Computed values

Calculations on wurtzite GaP in P6₃mc with HSE06@PBE yield a calculated lowest direct band-gap energy E_dir of 2.137 eV. When GaP (P63mc) is measured, the band gap is 2.19 eV (nanostructure, film, 10 K, photoluminescence excitation).
With LAK, we obtain for a 2D slab of rhombohedral Sb₂Te₃ in R3̄m (3-layer) a VBM depth below vacuum of 4.34 eV.
With MACE-MPA-0+D3(BJ) (machine-learned potential), we obtain for a 2D slab of monoclinic TeSeO₆ in C2 (1-layer-thick film) an energy of cleavage of 0.14 J m⁻².
Calculations on monoclinic ordered Hf₀.₅Ti₀.₅VSi₄ in Cm with DFT-PBE yield a volume per atom of 14.2 Å³/atom.